Computed values

According to PBEsol, AuInSn [R3m, #160] has a formation energy of -0.07 eV per atom.
According to PBEsol, Ca3Ga16Mg [Pm, #6] has a formation energy of -0.27 eV per atom.
According to SCAN+rVV10, FeO3Sc [R-3c, #167] has a formation energy of -2.64 eV per atom.
At the PBEsol level, K2NaUF6 [Fm-3m] shows a formation energy of -2.87 eV per atom.
At the MACE-MPA-0 (machine-learned potential) level, NiTi7 [I4/mmm, #139] shows a formation energy of -0.04 eV per atom.
At the HSE06 level, Hf7Ta [I4/mmm, #139] (remark: doubtful: the cells may differ in a second way, such as a distortion that only some of them made, so their differences needn't come from the stated change) shows a formation energy of 0.23 eV per atom.
At the PET-OMat-S (machine-learned potential) level, tantalum mononitride (TaN) [P6_3/mmc, #194] shows a formation energy of -0.91 eV per atom. In experiments on TaN (hexagonal), the formation enthalpy is -251 kJ/mol (298 K).
At the rev-vdW-DF2 level, CdI2-type silicon(IV) sulfide [P-3m1, #164] shows a formation energy of -0.69 eV per atom. Measurements on SiS2 (Ibam) find a formation enthalpy of -250 kJ/mol (298 K, thermochemical tables).
At the rVV10 level, C10H10I4N2Zn [P2_1/c, #14] shows a formation energy of -0.26 eV per atom.
According to r²SCAN, Ce2CoRuSi2 [P-4m2, #115] has a formation energy of -0.74 eV per atom.
According to r²SCAN, VPO5 [C2/c] has a formation energy of -2.41 eV per atom. Experimentally, VPO5 (phase not stated) has a formation enthalpy of -1658.5 kJ/mol (298 K).
According to rev-vdW-DF2, TaTiVSnS8 [P2/m] has a formation energy of -0.98 eV per atom.
At the PBEsol level, OSe2SnSr [P2_12_12_1, #19] shows a formation energy of -1.39 eV per atom.
According to r²SCAN, ZnAc2O4 [I4/mmm] has a formation energy of -3.06 eV per atom.
At the HSE06 level, Pb3O2Br2 [C2/m] (remark: doubtful: it includes the strain energy of another functional's geometry) shows a formation energy of -0.97 eV per atom. When Pb3O2Br2 (Pnma) is measured, the formation enthalpy is -738.06 kJ/mol.
According to r2SCAN+rVV10, Pd2S3 [R-3m, #166] has a formation energy of -0.30 eV per atom.
At the BEEF-vdW level, Ca4CuPdZn2 [P-6m2, #187] shows a formation energy of -0.31 eV per atom.
According to r²SCAN, BaIrLa2 [R-3m, #166] has a formation energy of -0.48 eV per atom.
According to RPA@r2SCAN, AgAu [I4_1/amd, #141] (optimized from an orthorhombic Fddd starting geometry) has a formation energy of -0.06 eV per atom. Experimentally, Ag0.5Au0.5 (alloy, Fm-3m) has a formation enthalpy of -0.95 kcal/mol, or -0.0412 eV/atom (solid solution).
At the mBEEF level, Sc3CoIn [P63/mmc] (remark: doubtful: it includes the strain energy of another functional's geometry) shows a formation energy of -0.36 eV per atom.
According to PET-OMat-S (machine-learned potential), CdPb4Se5 [I4/mmm, #139] has a formation energy of -0.53 eV per atom.
At the SevenNet-0 (machine-learned potential) level, HgMgTe2 [Amm2, #38] shows a formation energy of -0.53 eV per atom.
At the GAM level, TaCoSi [Pnma] shows a formation energy of -1.01 eV per atom.
At the PBEsol level, As4LaSc3Se4 [Pm, #6] shows a formation energy of -1.31 eV per atom.
According to vdW-DF2, CdGaPSe [R3m, #160] has a formation energy of -0.44 eV per atom.
At the MACE-MPA-0 (machine-learned potential) level, Bi3Cd4K [P4/mmm, #123] shows a formation energy of -0.12 eV per atom.
At the OFR2 level, Co2ScTi [P4/mmm, #123] shows a formation energy of -0.42 eV per atom.
According to PET-MAD-S 1.6 (machine-learned potential), Cd4Po2SSe [Ama2, #40] has a formation energy of -0.55 eV per atom.
According to MACE-MPA-0+D3(BJ) (machine-learned potential), YAlB2O6 [R-3] has a formation energy of -3.13 eV per atom.
At the HSE06 level, CoCu4S7Si2 [C2, #5] (remark: not the ground state) shows a formation energy of -0.66 eV per atom.
At the SevenNet-0 (machine-learned potential) level, CdCu2HfSe4 [Ama2, #40] shows a formation energy of -0.58 eV per atom.
According to revTPSS, AlHRbSb [P6_3mc, #186] has a formation energy of -0.36 eV per atom.